tetragonal Cs$_{2}$Cd$_{2}$AsBi (P4mm) was studied in revTPSS, where its atomic volume equals 35 Å^3/atom.
Ge6Se5Te (C2/m) (-3% biaxial strain in the (010) plane) was studied in r2SCAN, where its atomic volume equals 22 Å^3/atom.
Within MACE-MPA-0 (machine-learned potential), orthorhombic SnGe$_{2}$SiO$_{8}$ (Cmmm) (uniaxial [010] strain of -1.6%) is found to have an atomic volume of 10 Å^3/atom.
Al₂SSeTe (#1) (ordered P1 structure with 52% unlike-atom pairs) was studied in MS2 (remark: doubtful: it includes the strain energy of another functional's geometry), where its heat of formation equals -0.8 eV per atom.
rhombohedral W$_{2}$ZnC (R$\bar{3}$m) was studied in vdW-DF, where its heat of formation equals 0.1 eV per atom.
Within LDA, C2H4O2SSe (Pc) is found to have a calculated smallest direct gap of 3.136 eV.
Within r2SCAN, tetragonal Ni$_{8}$Zr$_{5}$Ti$_{3}$ (I4/mmm) (+0.75% shear deformation between [100] and [001]) is found to have a mean nearest-neighbour (NN) spacing of 2.636 Å, a shortest bond length from Zr to its first coordination sphere of 2.592 Å and a first-shell Zr bond distance (max.) of 3.154 Å.
tetragonal Hf$_{2}$ZrCo$_{3}$ (P4/mmm) was studied in MACE-MPA-0 (machine-learned potential), where its G$_{H}$ equals 42.10 GPa, its Hill Young's modulus E$_{H}$ equals 114.5 GPa, its elastic tensor component C$_{11}$ equals 200.8 GPa, its elastic tensor component C$_{12}$ equals 106.5 GPa, its elastic tensor component C$_{13}$ equals 106.7 GPa and its elastic tensor component C$_{33}$ equals 185.3 GPa.
Within r2SCAN, trigonal In$_{3}$AlNAs$_{3}$ (P3m1) is found to have an elastic tensor component C$_{44}$ of 26.84 GPa, a Poisson's ratio (Voigt–Reuss–Hill average) of 0.309, a Vickers hardness (empirical model) of 4.683 GPa, an aggregate compressional wave velocity V$_{P}$ of 4.567 km s⁻¹, an aggregate shear-wave velocity V$_{S}$ of 2.403 km s⁻¹ and a Debye temperature derived from elastic moduli of 278.9 K.
When C5H13Cl3N2Zn (P21) is measured, a = 7.038, b = 8.117, c = 9.754 Å (293 K, X-ray diffraction, on the paper's own axes). Within HSE06+D3, monoclinic C$_{5}$H$_{13}$Cl$_{3}$N$_{2}$Zn (P2$_{1}$) (pressurized to 6 GPa) is found to have an a of 6.205 Å, a b-axis lattice constant of 7.517 Å, a lattice parameter c of 9.274 Å, a volumetric mass density of 2.162 g cm⁻³, a mean nearest-neighbour (NN) spacing of 1.236 Å and a shortest bond length from N to its first coordination sphere of 1.020 Å.
Experimentally, unstrained SrSnO3 (Pnma) has a band gap of 3.9 eV (powder, 295 K, UV-Vis-NIR reflectance). Within GW (G₀W₀@r2SCAN), orthorhombic perovskite SrSnO$_{3}$ (Pnma) (+3.6% shear deformation between [001] and [010]) is found to have a calculated band gap E$_{g}$ of 3.9 eV.
trigonal Ca$_{2}$Al$_{2}$S$_{5}$ (P$\bar{3}$m1) was studied in HSE06+D3, where its calculated band gap E$_{g}$ equals 2.7 eV.
trigonal VHf$_{3}$S$_{7}$Se (P3m1) was studied in HSE06, where its net spin moment equals 0.1 μB per atom.
PtVMoSe6 (Cm) was studied in r2SCAN+rVV10, where its atomic volume equals 20 Å^3/atom.
tetragonal Cd$_{2}$SeTe (P4/nmm) was studied in vdW-DF3-opt1, where its calculated band gap E$_{g}$ equals 0.0 eV.
rhombohedral ScGe$_{2}$BiSe$_{5}$ (R3m) was studied in rev-vdW-DF2, where its heat of formation equals -0.7 eV per atom.